Simulation summary

As2Se3 (space group C2/m), -1.5% uniaxial strain along [010]
functional: MACE-MPA-0+D3(BJ) (machine-learned potential)
volume: 24.2 Å³/atom
lab value: unstrained As2Se3 (C2/m): volume 23.13 Å³/atom (diffraction)

orthorhombic ZrMoS4 (space group Pmmn, orthorhombic), +2.4% uniaxial deformation along [100]
functional: rVV10
volume: 20.6 Å³/atom

trigonal In2GeSTe2 (space group P3m1, trigonal)
functional: LDA
volume: 25.1 Å³/atom

tetragonal LiIn3 (space group I4/mmm, tetragonal)
functional: PET-OMAD-S (machine-learned potential)
volume: 22.6 Å³/atom

monoclinic MgVAsO2F8 (space group Cm, monoclinic)
functional: r2SCAN+D3(BJ)
volume: 13.8 Å³/atom

YZnSn2 (space group P4/nmm), -1% biaxial strain in the (001) plane
functional: HSE06
volume: 23.0 Å³/atom

monoclinic K2WO2F4 (space group C2/m, monoclinic)
functional: r2SCAN
volume: 15.1 Å³/atom

rhombohedral Ta2W3 (space group R-3m, rhombohedral)
functional: EAM (force field)
volume: 16.6 Å³/atom